- Al<sub>4</sub>BAs<sub>5</sub> (R3m): r²SCAN theoretical density 3.875 g cm⁻³, average nearest-neighbor distance ⟨d<sub>NN</sub>⟩ 2.342 Å, lattice parameter a 3.901 Å, c 48.13 Å, Al-site bond length averaged over the 4 nearest neighbours 2.426 Å
- Ag<sub>2</sub>B (P6<sub>3</sub>/mmc): PET-OMat-S (machine-learned potential) enthalpy of formation 0.73 eV/atom
- Sr3OS2 (P-3m1): LDA (remark: doubtful: it includes the strain energy of another functional's geometry) enthalpy of formation -2.46 eV/atom
- D019 Fe<sub>3</sub>Sn (P6<sub>3</sub>/mmc), [1-100] axis strained by +1%, remaining dimensions unchanged: r²SCAN lowest q = 0 optical phonon frequency ν<sub>opt</sub> (minus sign if imaginary) 99.86 1/cm
- zirconium(IV) selenide (R-3m): HSE06+D3(BJ) theoretical energy gap 0.91 eV [experimental value: ZrSe2 (P-3m1): band gap = 1.18 eV]
- BaBi<sub>2</sub>Al<sub>2</sub>O<sub>7</sub> (R32), (0001) in-plane biaxial strain of +1.5%: HSE06 average volume per atom 18.2 A^3/atom
- K<sub>5</sub>H<sub>4</sub>Cl (Immm): r²SCAN (remark: without LO-TO splitting) highest Γ-point phonon frequency 735 1/cm
- AlSnSe<sub>3</sub> (P-31m): PBEsol+D3(BJ) average volume per atom 23.7 A^3/atom
- InGaBP<sub>3</sub> (Imm2): PET-MAD-S 1.6 (machine-learned potential) bulk modulus B 95 GPa
- CaY<sub>2</sub>InN (P4/mmm): r²SCAN near-Fermi-level density of states (DOS, window half-width ≈ 0.2 eV) 0.129 states/eV per atom
- 2H-chromium disulfide: HSE06+D3 (remark: without LO-TO splitting) highest Γ-point phonon frequency 555 1/cm
- TiNbCSi (Pmm2): PBEsol average volume per atom 13.7 A^3/atom